First-principles data

DFT-LDA predicts that antiperovskite Ti₃AlN (+1% uniaxial strain along [110]) (remark: without LO-TO splitting) has a highest Γ-point phonon frequency of 695 cm^-1. Experimentally, Si0.5Ge0.5 (diamond-type random alloy, Fd-3m) has a highest zone-centre phonon of 490 cm⁻¹ (film, 300 K, Raman scattering). WC gives ordered Si₀.₅Ge₀.₅ in Pmma, orthorhombic (-1.2% biaxial strain in the (100) plane) (remark: without LO-TO splitting) a highest Γ-point phonon frequency of 493 cm^-1. GGA-PBEsol predicts that an isolated sheet of NbWS₄ (+0.8% biaxial strain in its plane) (remark: without LO-TO splitting) has a highest Γ-point phonon frequency of 394 cm^-1. Measurements on unstrained GaAs (F-43m) find a highest zone-centre phonon of 269.1 cm⁻¹ (polycrystal, 295 K, micro-Raman). GFN1-xTB (tight binding) gives zinc blende GaAs (+2% uniaxial strain along [111], other dimensions held) (remark: without LO-TO splitting) a highest Γ-point phonon frequency of 208 cm^-1. PET-MAD-S 1.6+D3(BJ) (machine-learned potential) predicts that HfPtSi in F-43m (remark: without LO-TO splitting) has a highest Γ-point phonon frequency of 286 cm^-1. PET-OMat-S (machine-learned potential) gives MnPtNi6 in Pmm2 (remark: without LO-TO splitting) a highest Γ-point phonon frequency of 267 cm^-1. PET-OMat-S (machine-learned potential) predicts that ScAlS₂Se in P2/m, monoclinic (remark: without LO-TO splitting) has a highest Γ-point phonon frequency of 428 cm^-1. PET-OMAD-S (machine-learned potential) gives Ti3Nb2N5 in R-3m (remark: without LO-TO splitting) a highest Γ-point phonon frequency of 626 cm^-1. PET-OMat-S (machine-learned potential) gives ordered Mg₀.₂₅Zn₀.₇₅O in Pmm2, orthorhombic (-1% biaxial strain in the (001) plane) (remark: without LO-TO splitting) a highest Γ-point phonon frequency of 537 cm^-1. In experiments on unstrained RuTe2 (Pa-3), the highest zone-centre phonon is 247 cm⁻¹ (single crystal, 80 K, far-infrared reflectance peak). GGA-PBE predicts that marcasite-type RuTe2 in Pnnm (+3.6% uniaxial strain along [100]) (remark: without LO-TO splitting) has a highest Γ-point phonon frequency of 226 cm^-1. r²SCAN+rVV10 predicts that SiCO₄ in Cmmm, orthorhombic (remark: without LO-TO splitting) has a highest Γ-point phonon frequency of 1019 cm^-1. MACE-MPA-0 (machine-learned potential) gives Pb2PNbO6 in Pmm2 (remark: without LO-TO splitting) a highest Γ-point phonon frequency of 1042 cm^-1.